Calculated properties

According to GGA-PBEsol, the (112̄0) surface plane of rhombohedral MgTe₂Zn (R3m) (slab thickness = 6.6 Å) has a computed direct band gap of 2.003 eV.
At the LDA+SOC level, a two-dimensional crystal of monoclinic Mo₂S₃Se (Pm) (thickness 1 layer) shows a computed direct band gap of 1.525 eV.
According to HSE, the (112̄0) surface plane of rhombohedral Al₅As₃PSb (R3m) (slab thickness = 6.1 Å) has a computed direct band gap of 0.765 eV.
At the HSE06@PBE level, a two-dimensional crystal of orthorhombic SSeSn₂ (Pmc2₁) (4 monolayers) shows a computed direct band gap of 1.387 eV.
At the WC level, the (112̄0) surface plane of trigonal Mg₃O₄Zn (P3m1) (slab thickness = 6.6 Å) shows a computed direct band gap of 2.468 eV.
According to DFT-LDA, monoclinic In₄S₂SeTe (Pm) has a computed direct band gap of 0.289 eV.
At the HSE level, the (100) surface plane of monoclinic CoNbO₄ (C2/m) (slab thickness = 17.3 Å) (remark: doubtful: the cells may differ in a second way, such as a distortion that only some of them made, so their differences needn't come from the stated change) shows a computed direct band gap of 2.664 eV.
According to r2SCAN+D3(BJ), a sheet of SiP2 (Pbam) (1 layer) has a computed direct band gap of 1.573 eV. In the lab, bulk SiP2 (Pbam) shows an optical gap of 1.89 eV (300 K, optical absorption).
At the HSE06@PBE level, tetragonal CGe₂O₂ (I4̄m2) shows a computed direct band gap of 2.741 eV.
At the PBE+D3(BJ) level, a sheet of WSSe (P-3m1) (3 layers) shows a computed direct band gap of 1.736 eV. In the lab, WSSe (alloy, P63/mmc) shows an optical gap of 1.77 eV (1 layer, micro-photoluminescence peak).
According to HSE06@PBE, the (112̄0) surface plane of rhombohedral CNNaO (R3m) (slab thickness = 3.5 Å) has a computed direct band gap of 6.324 eV.
At the HSE06@PBE level, trigonal Ga₂SeTe (P3m1) shows a computed direct band gap of 0.922 eV. Measurements on GaTe0.5Se0.5 (alloy, monoclinic, C2/m) find a band gap of 1.8 eV (nanostructure, photoluminescence).
At the HSE06@PBE level, 1T-SSeSn shows a computed direct band gap of 1.980 eV.
According to HSE06@PBE, the (010) surface of InGaS3 (Cc) (6.7 Å film) has a computed direct band gap of 2.667 eV. When bulk InGaS3 (P61) is measured, the band gap is 2.73 eV (imaging spectroscopic ellipsometry).
According to HSE06@PBE, a two-dimensional crystal of monoclinic MoS₄W (Cm) (thickness 1 layer) has a computed direct band gap of 2.372 eV. Measurements on bulk MoS4W (alloy, P63/mmc) find a smallest direct gap of 1.85 eV (photoluminescence).
At the HSE level, the (112̄0) surface plane of rhombohedral AgS₂Sc (R3m) (slab thickness = 5.6 Å) shows a computed direct band gap of 2.861 eV.